First-principles data

[r2SCANh] S4SiZn2 (space group I-42m, #121): volume per atom = 21 Å³/atom
[DFT-r2SCAN] NaCdF3 (space group P-31c): volume per atom = 15 Å³/atom
[r2SCAN+U] Mg2CoMnO4 (space group R3m): volume per atom = 10 Å³/atom
[r2SCAN+U] CsMn4O8 (space group C2/m, #12): volume per atom = 16 Å³/atom
[DFT-r2SCAN] S4Tc2Zn (space group I-4m2, #119): volume per atom = 18 Å³/atom
[rev-vdW-DF2] (H3O)Cl3 (space group Cm): volume per atom = 16 Å³/atom
[DFT-PBE] CrO3V (space group R3c, #161): volume per atom = 10 Å³/atom
[r2SCAN+U] Br2CrF2K (space group C2/c, #15): volume per atom = 25 Å³/atom
[r2SCAN+U] Sr2FeInO5 (space group Pnma): volume per atom = 15 Å³/atom
[DFT-PBE] SmCrO3 (space group Pnma): volume per atom = 11 Å³/atom [measured: SmCrO3 (Pm-3m): volume 11.50 Å³/atom (diffraction)]
[r2SCAN+rVV10] B2HgS4 (space group P-1, #2): volume per atom = 22 Å³/atom
[DFT-HSE06] Ba2BiO2(AsO4) (space group Amm2): volume per atom = 18 Å³/atom
[DFT-r2SCAN] O5PaTa (space group C2/c, #15): volume per atom = 14 Å³/atom
[DFT-r2SCAN] MnMo2O7 (space group P-6m2, #187): volume per atom = 21 Å³/atom
[DFT-PBEsol] beta-silver telluride: volume per atom = 23 Å³/atom [measured: volume 22.58 Å³/atom (295 K, diffraction)]
[r2SCAN0] β-boron trioxide (space group Cmc21, #36): volume per atom = 7 Å³/atom [measured: B2O3 (P3121): volume 9.05 Å³/atom (diffraction)]
[DFT-r2SCAN] CNTa2 (space group P63/mmc, #194): volume per atom = 11 Å³/atom
[r2SCAN+rVV10] As2MnZn2 (space group Pmm2, #25): volume per atom = 20 Å³/atom
[r2SCAN+rVV10] BiBr6Rb3 (space group R3, #146): volume per atom = 41 Å³/atom
[rev-vdW-DF2] As4CsFO6 (space group P1, #1): volume per atom = 19 Å³/atom
[DFT-r2SCAN] Nb4NiP (space group I422, #97): volume per atom = 16 Å³/atom
[r2SCAN+U] CuLi2Mn3O8 (space group C2/m, #12): volume per atom = 10 Å³/atom
[DFT-r2SCAN] B4Mn3Pd (space group Pm, #6): volume per atom = 9 Å³/atom
[r2SCAN+rVV10] CrO2F2 (space group P21/c): volume per atom = 12 Å³/atom [measured: volume 12.49 Å³/atom (153 K, diffraction)]
[r2SCAN+rVV10] TlYBeBr7 (space group P-3): volume per atom = 30 Å³/atom
[r2SCAN+rVV10] CaCuI3 (space group P-3m1, #164): volume per atom = 34 Å³/atom
[r2SCAN+rVV10] Bi2FeTe4 (space group R-3m, #166): volume per atom = 31 Å³/atom
[DFT-PBEsol] GeScTi (space group Pnma, #62): volume per atom = 18 Å³/atom
[DFT-r2SCAN] Pd2Sn (space group Pnma, #62): volume per atom = 17 Å³/atom
[DFT-r2SCAN] tetragonal double perovskite CdO6Sr2W (space group I4/m, #87): volume per atom = 14 Å³/atom
[r2SCAN+U] FeK3O5 (space group I4/mcm, #140): volume per atom = 17 Å³/atom
[DFT-r2SCAN] KScF4 (potassium tetrafluoroscandate) (space group Cmcm, #63): volume per atom = 17 Å³/atom [measured: KScF4 (C2/m): volume 16.71 Å³/atom (293 K, diffraction)]